First-principles data

antifluorite Li$_{2}$S (space group Fm$\bar{3}$m, No. 225), (110) surface plane, 10.1 Å thick
functional: PBEsol
ionization energy: 5.39 eV

delta′-NbN, (10$\bar{1}$0) surface plane, 5.2 Å thick
functional: PBE
work function: 3.52 eV
experiment: NbN (phase not stated): work function 3.92 eV

Sn$_{2}$Pb$_{3}$Se$_{2}$S$_{3}$ (space group C2/m, No. 12)
functional: HSE06
computed band gap: 0.41 eV

PtAsBr (space group P3m1, No. 156)
functional: PBE
remark: doubtful: it includes the strain energy of another functional's geometry
energy of formation: -0.30 eV/atom

NiPdSi$_{2}$ (space group Pmn2$_{1}$, No. 31), (010) surface plane, 16.1 Å thick
functional: WC
work function: 4.73 eV

Pb$_{4}$PdFe (space group I422, No. 97)
functional: PBEsol
lattice constant a: 6.832 Å
lattice constant c: 5.729 Å

InGaAsSb (space group R3m), Sn substituting for Ga, 1 in 7
functional: PBE
density of states within about 0.4 eV of the Fermi level: 0.150 states/eV per atom

ordered Ga$_{0.75}$Al$_{0.25}$As (space group P3m1, No. 156), (11$\bar{2}$0) surface plane, 10.1 Å thick
functional: PBEsol
ionization energy: 5.13 eV

ordered W$_{0.375}$Mo$_{0.625}$N (space group P$\bar{6}$m2, No. 187), substitutional P impurity at the N site (site 4 of 4), with 4.17% phosphorus
functional: LAK
density of states within about 0.4 eV of the Fermi level: 0.377 states/eV per atom

W$_{3}$VZr$_{2}$Si$_{3}$ (space group Amm2, No. 38)
functional: PBE
computed band gap: 0.00 eV

HgZn2S3 (space group P63mc), In substituting for Hg, 1 in 6
functional: PET-OMat-S (machine-learned potential)
substitution energy: -0.66 eV

wurtzite BN, (11$\bar{2}$0) surface plane, 3.8 Å thick
functional: HSE06@PBE
computed band gap: 3.56 eV
experiment: bulk BN (phase not stated): band gap 6.4 eV (300 K, indirect)

AlScTl$_{2}$F$_{8}$ (space group I4/mmm, No. 139)
functional: PBEsol
remark: doubtful
mean electron mass: 0.52 m_e

ordered Hf$_{0.5}$Zr$_{0.5}$SnS$_{4}$ (space group Pm, No. 6), freestanding sheet, 1L
functional: PET-OMat-S+D3(BJ) (machine-learned potential)
energy of formation: -1.01 eV/atom

kyanite (Al$_{2}$SiO$_{5}$)
functional: AM05
computed widest gap near the Fermi level: 5.313 eV
computed gap between filled and empty levels: 5.313 eV
experiment: band gap 9.4 eV (kyanite, 300 K, normal-incidence specular reflectance)

InScYN$_{3}$ (space group P3m1, No. 156), (11$\bar{2}$0) surface plane, 8.3 Å thick
functional: MACE-MPA-0+D3(BJ) (machine-learned potential)
surface energy: 2.28 J/m2

TiPdSi2 (space group Pmn21), (100) surface, 5.9 Å film
functional: PBEsol
work function: 4.61 eV

AlGa$_{2}$Sb$_{3}$ (space group P3m1, No. 156), (11$\bar{2}$0) surface plane, 8.6 Å thick
functional: LDA
ionization energy: 4.82 eV

CuPt-ordered GaAs$_{0.5}$Sb$_{0.5}$, neutral native Ga interstitial, 28-atom supercell, referenced to the pure elements
functional: RPBE
remark: doubtful: it includes the strain energy of another functional's geometry
defect formation energy: 1.83 eV

Pt$_{2}$IrPd$_{3}$Ge$_{3}$ (space group Pm, No. 6)
functional: PET-OMat-S (machine-learned potential)
energy of formation: -0.39 eV/atom

FeCo2Sn3 (space group Pmma)
functional: r2SCAN
density of states within about 0.4 eV of the Fermi level: 0.797 states/eV per atom
spin polarisation near the Fermi level: -32.52 %
largest spin moment on one atom: 2.527 μB

α-VSr$_{2}$O$_{4}$ (space group I4/mmm, No. 139), (001) surface plane, 6.3 Å thick
functional: HSE06
computed band gap: 0.00 eV
experiment: VSr2O4 (I4/mmm): band gap 0.2 eV (film, optical conductivity)

NiAs-type NiTe (space group P63/mmc), (10-10) surface, 6.9 Å film
functional: PBEsol
density of states within about 0.2 eV of the Fermi level: 0.545 states/eV per atom

Pb$_{4}$SOSeTe (space group P2/m, No. 10)
functional: optB88-vdW
computed band gap: 0.00 eV

YCo3Ni2 (space group Cmmm)
functional: r2SCAN
remark: doubtful: it includes the strain energy of another functional's geometry
energy of mixing from YNi5 and YCo5 in the P6/mmm structure: 25.99 meV/atom

ordered W$_{0.5}$Mo$_{0.5}$S$_{0.25}$Se$_{1.75}$ (space group P3m1, No. 156)
functional: GFN1-xTB (tight binding)
remark: doubtful: it relaxed to a cell whose proportions differ from the given one's by over 8%
computed widest gap near the Fermi level: 0.955 eV
computed gap between filled and empty levels: 0.955 eV

Fe$_{2}$AsCl (space group P4mm, No. 99)
functional: PBEsol
net moment: 1.16 μB/atom

Hf2Sn2Se3S5 (space group Cm), sheet, 1 layer
functional: rVV10
remark: doubtful
electron affinity: 6.27 eV

tetragonal ZrO$_{2}$, (100) surface plane, 7.2 Å thick
functional: HSE06@PBE
electron affinity: 1.71 eV
experiment: ZrO2 (phase not stated): electron affinity 2.07 eV

AlMnGe, (100) thin film, ≈8 Å thick, Mn → Cr substitution at the outermost Mn sites
functional: optB86b-vdW
net moment: 0.73 μB/atom

ZnCdNCl (space group R3m, No. 160)
functional: MACE-MPA-0 (machine-learned potential)
lowest optical phonon at the zone centre (negative if imaginary): 58.53 cm⁻¹

ordered Sn$_{0.25}$Ge$_{0.75}$Se$_{0.75}$Te$_{0.25}$ (space group Pm, No. 6), neutral vacant Te site, 32-atom simulation cell
functional: LDA
computed gap between filled and empty levels: 0.072 eV